Computed values

Task: estimate the r2SCAN meta-GGA result for Ba3Nb4O12 [P4/mmm].
Answer: average volume per atom 14 Å3/atom

Q: What does r2SCAN meta-GGA give for Li5MnN2 [P6/mmm]?
A: The average volume per atom is 11 Å3/atom.

Task: estimate the r2SCAN meta-GGA result for Li3PrBi2 [P-3m1].
Answer: average volume per atom 24 Å3/atom
When it is measured, the volume is 23.38 Å³/atom (200 K, diffraction).

Q: What does r2SCAN meta-GGA give for Ba4Cu3MoO12 [C2/m]?
A: The average volume per atom is 13 Å3/atom.

Q: What does r2SCAN meta-GGA give for Ta4GaC3 [P3m1]?
A: The average volume per atom is 13 Å3/atom.

Q: What does r2SCAN meta-GGA give for EuMgSi [Pnma]?
A: The average volume per atom is 24 Å3/atom.

Q: What does r2SCAN+rVV10 give for Li2RuH8 [P1]?
A: The average volume per atom is 8 Å3/atom.

Q: What does DFT (PBE) give for SmZn3 [Cmcm]?
A: The average volume per atom is 20 Å3/atom.

Q: What does DFT (PBEsol) give for thallium mononitrate [Pnma]?
A: The average volume per atom is 16 Å3/atom.

Task: estimate the r2SCAN+rVV10 result for Cs2TlAgCl6 [Fm-3m].
Answer: average volume per atom 29 Å3/atom

Q: What does r2SCAN meta-GGA give for KLaEuF6 [P-6]?
A: The average volume per atom is 15 Å3/atom.

Task: estimate the r2SCAN meta-GGA result for HfNiSi [Pnma].
Answer: average volume per atom 14 Å3/atom

Task: estimate the r2SCAN meta-GGA result for disodium peroxide [Pnma].
Answer: average volume per atom 12 Å3/atom
Measurements on Na2O2 (P-62m) find a volume of 12.40 Å³/atom (diffraction).

Q: What does r2SCAN meta-GGA give for ReCoSi [Imma]?
A: The average volume per atom is 12 Å3/atom.

Q: What does r2SCAN0 give for RbCaAlF6 [F-43m]?
A: The average volume per atom is 15 Å3/atom.

Q: What does r2SCAN meta-GGA give for zinc selenite [Pnma]?
A: The average volume per atom is 11 Å3/atom.
In the lab, ZnSeO3 (Pbca) shows a volume of 13.40 Å³/atom (diffraction).

Task: estimate the DFT (PBE) result for Co2SiP4S [C2/m].
Answer: average volume per atom 15 Å3/atom

Task: estimate the r2SCAN meta-GGA result for Li2MgH4 [Pbam].
Answer: average volume per atom 9 Å3/atom

Q: What does r2SCAN meta-GGA give for lithium metaphosphate [Aem2]?
A: The average volume per atom is 12 Å3/atom.
In the lab, LiPO3 (P21/c) shows a volume of 11.91 Å³/atom (diffraction).

Q: What does r2SCAN+rVV10 give for CsNb2Cl7 [Fdd2]?
A: The average volume per atom is 26 Å3/atom.

Q: What does r2SCAN+U+rVV10 give for Rb2FeCl4 [I4/mmm]?
A: The average volume per atom is 28 Å3/atom.

Task: estimate the r2SCAN+rVV10 result for Hf5BAs3 [P6_3/mcm].
Answer: average volume per atom 17 Å3/atom

Q: What does r2SCAN meta-GGA give for V2Se2S [C2/m]?
A: The average volume per atom is 19 Å3/atom.

Q: What does r2SCAN+rVV10 give for Eu3GeS4Br2 [R3]?
A: The average volume per atom is 28 Å3/atom.

Q: What does r2SCAN meta-GGA give for sodium hexafluorotantalate [R-3]?
A: The average volume per atom is 16 Å3/atom.

Task: estimate the r2SCAN meta-GGA result for GdTa4C5 [R-3m].
Answer: average volume per atom 12 Å3/atom

Task: estimate the r2SCAN meta-GGA result for K4Na2TeO6 [P21/c].
Answer: average volume per atom 15 Å3/atom
Measurements on it find a volume of 15.38 Å³/atom (diffraction).

Q: What does HSE06 hybrid DFT give for Li2TiN2 [P-3m1]?
A: The average volume per atom is 9 Å3/atom.

Q: What does r2SCAN+rVV10 give for Na3Au(N3)2 [P-3m1]?
A: The average volume per atom is 16 Å3/atom.

Task: estimate the HSE06 hybrid DFT result for LiNH2 [Fddd].
Answer: average volume per atom 8 Å3/atom
In experiments on LiNH2 (I-4), the volume is 8.13 Å³/atom (diffraction).

Task: estimate the r2SCAN meta-GGA result for Sr2MnVO6 [Fm-3m].
Answer: average volume per atom 11 Å3/atom

Q: What does r2SCAN meta-GGA give for SrAg6O8 [C2/m]?
A: The average volume per atom is 15 Å3/atom.